DFT results

Crystal & Symmetry & System & Method & Remark & Result & observed \\
\hline
rhombohedral ScKO$_{2}$ & R$\bar{3}$m & biaxial ε$_{∥}$ = +1.6%, (0001) plane & LDA (VWN) & - & computed smallest direct gap 3.898 eV & - \\
fluorite-type SnO$_{2}$ & - & - & rigid-ion Morse (force field) & - & volume 10.9 Å³ per atom & SnO2 (P42/mnm): volume = 11.92 Å³/atom (diffraction) \\
HgZnBr$_{4}$ & - & two-dimensional (2D) nanosheet, under an in-plane biaxial strain of +1.2% & PET-MAD-S 1.6 (machine-learned potential) & without LO-TO splitting & top optical phonon 175 cm⁻¹ & - \\
orthorhombic WMoO$_{6}$ & Amm2 & - & PBEsol & - & volume 14.0 Å³ per atom & - \\
cubic B$_{4}$SbP$_{3}$ & P$\bar{4}$3m & - & PET-OMAD-S (machine-learned potential) & - & volume 12.9 Å³ per atom & - \\
tetragonal GeSiO$_{4}$ & I$\bar{4}$ & -3% [100] uniaxial strain & PBE0@PBE & - & computed band gap 7.30 eV & - \\
HfO2 & - & sheet & HSE03 & - & electron affinity 2.62 eV & - \\
HgCdBr$_{4}$ & - & two-dimensional (2D) nanosheet, in-plane uniaxial ε = +0.8%, ⊥ shortest lattice translation & HSE06@PBE & - & ionization potential 7.86 eV & - \\
trigonal Mo$_{2}$Nb$_{3}$WC$_{3}$ & P3m1 & - & PET-OMat-S (machine-learned potential) & - & energy of formation -0.31 eV per atom & - \\
rhombohedral PdCo$_{5}$ & R32 & - & SevenNet-0 (machine-learned potential) & - & shear modulus (Hill average) 47.99 GPa; Young's modulus (Hill average) 132.1 GPa; elastic constant C11 230.6 GPa; elastic constant C12 163.2 GPa; elastic constant C13 125.4 GPa; elastic constant C33 313.1 GPa & - \\
LiCa2BiO4 & P4/mmm & - & PBE & - & volume 15.0 Å³ per atom & - \\
rhombohedral ZnMnTe$_{2}$ & R$\bar{3}$m & - & PBEsol & - & volume 22.1 Å³ per atom & - \\
GaBNAs & P3m1 & at 1 GPa & r2SCAN & - & density of states within about 0.2 eV of the Fermi level 0.183 states/eV per atom & - \\
hexagonal NbGaC$_{2}$ & P6$_{3}$mc & - & MACE-MPA-0 (machine-learned potential) & doubtful: it relaxed to a cell whose proportions differ from the given one's by over 8%; without LO-TO splitting & top optical phonon 564 cm⁻¹ & - \\
monoclinic CoFe$_{3}$B$_{4}$ & Pm & - & TPSS & - & density of states within about 0.2 eV of the Fermi level 0.632 states/eV per atom; spin polarisation near the Fermi level -56.12 %; largest spin moment on one atom 1.492 μB & - \\
Mn2HgCd & #225 & -1.2% strain applied along the [111] axis & PBE & - & volume 17.7 Å³ per atom & - \\
tetragonal Zr$_{2}$Zn & I4/mmm & - & LDA & doubtful & mean Fermi velocity 3.656 10⁵ m/s & - \\
rhombohedral ZrBaO$_{2}$F$_{2}$ & R3m & - & PBEsol & doubtful: it includes the strain energy of another functional's geometry & energy of formation -3.45 eV per atom & - \\
half-Heusler BiPtY & - & biaxial ε$_{∥}$ = -4.5%, (111) plane & LDA & - & energy relative to the unstrained cell 62.31 meV/atom; mean in-plane stress, positive in tension -9.621 GPa & - \\
BaSn3O4 & - & sheet & rVV10 & - & computed smallest direct gap 1.633 eV & - \\
κ-carbide AlCo$_{3}$C & - & - & PBEsol & - & volume 10.1 Å³ per atom & - \\
monoclinic Cu$_{2}$H & C2/m & using the V$_{2}$H cell parameters & vdW-DF-cx & - & density of states within about 0.2 eV of the Fermi level 0.184 states/eV per atom; mean Fermi velocity 8.708 10⁵ m/s & - \\
tetragonal VLi$_{5}$P$_{2}$O$_{9}$ & I4/mcm & +1% equibiaxial strain in (100), other strain components zero & PBE & - & computed band gap 0.00 eV & - \\
monoclinic AlGa$_{3}$O$_{6}$ & Cm & +2% [010] uniaxial strain & GFN1-xTB (tight binding) & - & volume 11.2 Å³ per atom & - \\
orthorhombic Zr$_{2}$LaKO$_{6}$ & Pmma & biaxial ε$_{∥}$ = -0.75%, (001) plane & CHGNet 0.3.0 (machine-learned potential) & - & energy relative to the unstrained cell 1.080 meV/atom; mean in-plane stress, positive in tension -1.652 GPa & - \\
tetragonal Al$_{6}$Cu$_{2}$Ru & I4/mmm & at 4.5 gigapascals & vdW-DF-cx & - & volume 15.9 Å³ per atom & - \\
LaSb5O12 & R-3m & -2.4% biaxial strain in the (0001) plane & PBEsol & - & computed smallest direct gap 3.419 eV & - \\
monoclinic SiO$_{2}$ & C2 & biaxial ε$_{∥}$ = -1%, (001) plane & Tersoff (force field) & - & energy relative to the unstrained cell 1.090 meV/atom; mean in-plane stress, positive in tension -0.929 GPa & - \\
rhombohedral Cu$_{4}$S$_{2}$SeTe & R3m & - & PET-OMAD-S (machine-learned potential) & without LO-TO splitting & top optical phonon 338 cm⁻¹ & - \\
rhombohedral Sn$_{2}$ZnMgO$_{6}$ & R3 & - & PBEsol & - & lattice constant a 5.293 Å; lattice constant c 14.10 Å; density 6.161 g/cm³; mean distance to the nearest neighbour 2.038 Å; shortest distance from Mg to its first shell of neighbours 2.055 Å; longest distance from Mg to its first shell of neighbours 2.183 Å & - \\
cubic K$_{2}$TeCl$_{6}$ & - & at 2 gigapascals & PBE & - & computed smallest direct gap 2.655 eV & - \\
tetragonal FeLiF$_{4}$ & I4$_{1}$/amd & - & PBE & not the ground state & lattice constant a 6.392 Å; lattice constant c 6.906 Å; density 3.267 g/cm³; mean distance to the nearest neighbour 1.867 Å & - \\